tetragonal intermetallic NiCu3Al4 (P4/mmm) (biaxial ε_∥ = +1.5%, (110) plane) was studied in PBEsol, where its lattice strain perpendicular to the (110) planes equals -1.078 %. orthorhombic GePbCSn (Pmm2) was studied in optB86b-vdW (remark: doubtful: it includes the strain energy of another functional's geometry), where its E_f equals 0.8 eV/atom. rock-salt ZrN (Fm-3m) was studied in LDA, where its density of states N(E) averaged over approximately E_F ± 0.2 eV equals 0.324 states/eV per atom and its average electron speed at the Fermi level equals 10.42 10⁵ m/s. trigonal ZrHfCN (P3m1) (under uniaxial strain of -1.2% in the [1-100] direction) was studied in r²SCAN, where its density of states N(E) averaged over approximately E_F ± 0.2 eV equals 0.284 states/eV per atom, its average electron speed at the Fermi level equals 5.590 10⁵ m/s, its strain energy equals 2.424 meV/atom and its tension-positive uniaxial stress equals -5.142 GPa. Within PBEsol, rhombohedral intermetallic TiCuAl2 (R3m) is found to have a density of states N(E) averaged over approximately E_F ± 0.2 eV of 0.580 states/eV per atom, an intraband plasma frequency ω_p (isotropic average) of 4.043 eV, a ħω_p,ab of 4.646 eV, a c-axis Drude plasma frequency of 2.423 eV, a (ρλ)_avg over directions of 15.54 10⁻¹⁶ Ω m² and a product of resistivity and electron mean free path in the ab plane of 12.46 10⁻¹⁶ Ω m². As measured, LiGaS2 (Pna21) has a density of 2.94 g/cm³ (calculated X-ray density). LiGaS2 (P3m1) was studied in PBEsol, where its crystal density equals 2.916 g/cm^3, its length of lattice vector a equals 3.793 angstrom and its unit-cell parameter c equals 6.436 angstrom. Within PBE, hexagonal chromium nitride (CrN) (P-6m2) is found to have a density of states N(E) averaged over approximately E_F ± 0.2 eV of 0.709 states/eV per atom and an average electron speed at the Fermi level of 3.293 10⁵ m/s. Within rVV10, SnBiSbSe4 (R3m) is found to have a volume per atom of 29 Å^3/atom. rhombohedral ordered Na0.5Li0.5TaO3 (R3) was studied in SevenNet-l3i5 (machine-learned potential), where its volume per atom equals 12 Å^3/atom. In the lab, unstrained Na2SrV4O12 (P4/nbm) shows a volume of 14.77 Å³/atom (diffraction). tetragonal sodium strontium vanadium oxide (Na2SrV4O12) (P4/nbm) (under uniaxial strain of +1.5% in the [110] direction) was studied in PBEsol, where its volume per atom equals 15 Å^3/atom. orthorhombic Ge3C (Pmn21) was studied in PBE, where its lowest ω_opt(Γ) (< 0 if imaginary) equals 64.26 cm⁻¹. Within rev-vdW-DF2, hexagonal molybdenum vanadium sulfide (MoVS4) (P-6m2) (+1.5% biaxial (0001) strain at constant perpendicular cell length) is found to have a density of states N(E) averaged over approximately E_F ± 0.2 eV of 0.316 states/eV per atom, a spin polarisation near the Fermi level of -43.62 % and a highest spin magnetic moment among all atomic sites of 0.720 μ_B. Pb2STe (R-3m) (+1% biaxial strain in the (11-20) plane) was studied in optB88-vdW, where its calculated energy gap equals 0.7 eV. HfV3S4O4 (Cmmm) was studied in PBE, where its crystal density equals 5.089 g/cm^3, its mean nearest-neighbour (NN) spacing equals 2.104 angstrom, its length of lattice vector a equals 6.618 angstrom, its length of lattice vector b equals 8.548 angstrom, its unit-cell parameter c equals 6.040 angstrom and its mean distance between the V site and its first-shell neighbors equals 1.972 angstrom. rhombohedral CsIF2 (R-3m) was studied in PBE, where its m_h* (harmonic average over directions) equals 1.886 m_0. Mg3Sb2 (P-3m1) (-0.5% biaxial strain in the (11-20) plane) was studied in r²SCAN, where its strain energy equals 0.349 meV/atom and its mean in-plane normal stress in the tension-positive convention equals -0.419 GPa.